HfZrTi6Si8 in Cmmm by DFT (PBEsol) (remark: doubtful: the cell and its end members may not have kept one structure) => ΔE_mix vs. Pmmm HfTi3Si4 and Pmmm ZrTi3Si4 0.051 meV per atom
NbWS3Te in P3m1, P incorporated on the S sublattice (P_{S}) (site 1 of 3), 1 in 12 by PBE+D3(BJ) (remark: doubtful) => DOS near EF (about ±0.4 eV) 0.507 states/eV per atom
Ti2TaPd3Si2Ge in Pm by DFT (PBE) (remark: doubtful: it includes the strain energy of another functional's geometry) => ΔE_mix vs. Amm2 Ti2TaPd3Ge3 and Amm2 Ti2TaPd3Si3 -2.245 meV per atom
Mg4CdCuO6 in P2/m, neutral missing O atom (v_{O}) (site 4 of 4), 24-atom cell, from the pure elements by SevenNet-0 (machine-learned potential) => defect formation enthalpy ΔHf 4.6 eV
titanium orthosilicate in Cmmm by SevenNet-0 (machine-learned potential) => volume per atom 9 Å³ per atom
MgAg3, thin (111)-oriented layer, about 9 Å thick by RPBE => WF 3.9 eV
NaCd3 in Fm-3m by DFT (PBE) => lattice parameter along the a axis 7.213 angstrom
LaFe2AsN (100) surface in Cmcm, 7.7 Å film by PET-OMat-S (machine-learned potential) => specific surface energy 1.4 J m⁻²
WMoS2Te2 in Pm, two-dimensional structure, 1 layer by PET-OMat-S (machine-learned potential) (remark: doubtful: it includes the strain energy of another functional's geometry) => ΔHf -0.4 eV per atom
PtPd3Te4Se4 in P3m1 by DFT (PBE) => lattice parameter along the a axis 3.953 angstrom, unit-cell edge length c 20.26 angstrom
HfSn2Te5Se, two-dimensional structure by DFT (PBEsol) => DOS near EF (about ±0.4 eV) 0.368 states/eV per atom
Li4Ag2PbBi (11-20) surface in R3m, 4.7 Å film by PBE+D3(BJ) => WF 3.8 eV
Sn2Pt2Se5S3, sheet by DFT (PBEsol) (remark: doubtful) => electron affinity χ 4.7 eV
MgZn2-type ScRu2, neutral missing Ru atom (v_{Ru}) (site 1 of 2), 36-atom cell, Ru-rich by SevenNet-l3i5 (machine-learned potential) => defect formation enthalpy ΔHf 1.4 eV
AlB5N3P3 in Cm, neutral missing N atom (v_{N}) (site 2 of 3), 36-atom cell, from the pure elements by PBEsol+D3 (remark: doubtful: it includes the strain energy of another functional's geometry) => defect formation enthalpy ΔHf 3.4 eV
molybdenum (110) surface, 11.1 Å film by DFT (r2SCAN) => WF 4.5 eV [lab value: work function 4.95 eV ((110) face)]
InGaAl2N4 in Cm, Ge incorporated on the Al sublattice (Ge_{Al}) (site 2 of 4), 1 in 8 by SevenNet-l3i5+D3(BJ) (machine-learned potential) => energy of substitution 2.9 eV
spinel zinc indate in Fd-3m by DFT (PBE) => lattice parameter along the a axis 9.054 angstrom
Sr2BiNbO6 in I4/m by TPSS (remark: doubtful: it includes the strain energy of another functional's geometry) => ΔHf -2.5 eV per atom
kalininite (zinc thiochromite) by r2SCAN+rVV10 => largest local spin magnetic moment μ_spin 2.767 μ_B
SnGeS2Se2, two-dimensional structure by DFT (PBEsol) (remark: doubtful) => ionization potential 6.1 eV
Na2BrCl (110) surface in P4/mmm, 11.5 Å film by DFT (PBEsol) => electron affinity χ 2.0 eV
SnSi2 (110) surface in I4_1/amd, 5.2 Å film by DFT (r2SCAN) (remark: doubtful: it includes the strain energy of another functional's geometry) => specific surface energy 1.0 J m⁻²
As4P in Cm, Ge incorporated on the As sublattice (Ge_{As}) (site 3 of 8), 1 in 24 by PBEsol+D3(BJ) (remark: doubtful: it includes the strain energy of another functional's geometry) => energy of substitution 0.0 eV
Ge2TeS, two-dimensional structure by MACE-MPA-0 (machine-learned potential) => ΔHf -0.1 eV per atom
Zn2Al3, thin (010)-oriented layer, about 14 Å thick ({110} on the underlying cubic axes), with In for the outermost Al by DFT (PBEsol) => computed band gap 0.0 eV
HfZrO4 in P-4m2 by HSE06@PBE => computed maximum bandgap in the neighbourhood of the Fermi energy 6.256 eV, computed ε(lowest unoccupied) − ε(highest occupied) 6.256 eV
Ge2ZrTiO8 in I-4 by DFT (PBEsol) => crystal density 5.760 g/cm3, average nearest-neighbor distance 1.829 angstrom, lattice parameter along the a axis 4.784 angstrom, unit-cell edge length c 10.39 angstrom, Ge–neighbour distance averaged over the 4 closest atoms 1.783 angstrom
zinc-blende BP in F-43m, neutral P vacancy, 54-atom cell by rSCAN => total spin magnetic moment of the cell 0.926 μ_B, largest local spin magnetic moment μ_spin 0.100 μ_B
In7PAs6 in R3, neutral Cu interstitial, 28-atom cell by DFT (r2SCAN) => maximum host-atom displacement Δr_max 0.068 angstrom
hexagonal cesium cadmium bromide by DFT (PBEsol) => ΔHf -1.4 eV per atom [lab value: formation enthalpy -743 kJ/mol (powder, 298.1 K, solution calorimetry)]
WSiGe in Pmmn by PET-MAD-S 1.6 (machine-learned potential) => volume per atom 14 Å³ per atom